crystal; symmetry; system; functional; remark; result; observed
chalcopyrite ZnGeAs2; -; (001)-plane biaxial strain: +3%; r2SCAN meta-GGA; -; volume 23 Å³/atom; unstrained ZnGeAs2 (I-42d): volume 22.40 Å³/atom (diffraction)
HgSn3; P63/mmc; -; PET-OMAD-S (machine-learned potential); -; volume 26 Å³/atom; -
HfSn2SiO8; Pmmm; -; r2SCAN meta-GGA; -; formation energy -2.5 eV/atom; -
ZrTi3O8; Cmmm; -; DFT-LDA; -; "lattice constant a 6.494 Å; lattice constant b 6.549 Å; lattice constant c 6.003 Å; density 4.720 g/cm³; mean distance to the nearest neighbour 1.945 Å; shortest distance from O to its first shell of neighbours 1.918 Å"; -
W2MoCrN4; Cm; (100)-plane biaxial strain: +1.5%, cell clamped out of plane; DFT (PBEsol); doubtful; density of states within about 0.2 eV of the Fermi level 0.517 states/eV per atom; -
CdMnSeTe; R3m; (10-11)-layered antiferromagnetic order; DFT (PBEsol); -; "largest spin moment on one atom 4.155 μB; energy relative to the ferromagnetic start -102.1 meV per Mn atom"; -
Pr2Mn9Co3P7; Pm; -; DFT (PBE); -; formation energy -0.7 eV/atom; -
tetragonal HfO2; -; (001)-plane biaxial strain: +3%, cell clamped out of plane; DFT-LDA; -; mean electronic relative permittivity 5.059; unstrained HfO2 (phase not stated): electronic permittivity 4 (from refractive index squared)
Fe2CoPd2; I4mm; -; DFT (PBEsol); -; magnetic moment 1.6 μB/atom; -
InAlO3; Pm-3m; -; DFT (PBEsol); -; volume 10 Å³/atom; -
rock-salt CeS; -; -; DFT (PBEsol); -; volume 22 Å³/atom; volume 24.11 Å³/atom (diffraction)
Ga4PN3; P-43m; -; GFN1-xTB (tight binding); -; bulk modulus 85 GPa; -